At the AM05 level, orthorhombic Y₂FeC (yttrium iron carbide) (Immm) (ferromagnetically ordered) shows a mean atomic volume of 20.1 Å³ per atom.
According to HSE, kesterite CZGS has an energy at which optical absorption first reaches 10 per micrometre of 2.664 eV, a R(589 nm) of 25.64 %, a n at 589 nm of 3.046, an imaginary part of the refractive index at 589 nm of 0.129, a n at 193 nm of 2.492 and an imaginary part of the refractive index at 193 nm of 1.299. In the lab, it shows a refractive index of 2.65 (at 886 nm, variable-angle spectroscopic ellipsometry).
According to WC, B-tantala (+0.75% axial strain in the [100] direction) has a mean atomic volume of 11.9 Å³ per atom. Measurements on unstrained Ta2O5 (Pmmm) find a volume of 12.73 Å³/atom (diffraction).
According to SCAN, trigonal Sr₃PbHf₂O₉ (strontium lead hafnium oxide) (P3̄m1) has a formation energy per atom of -3.11 eV atom⁻¹.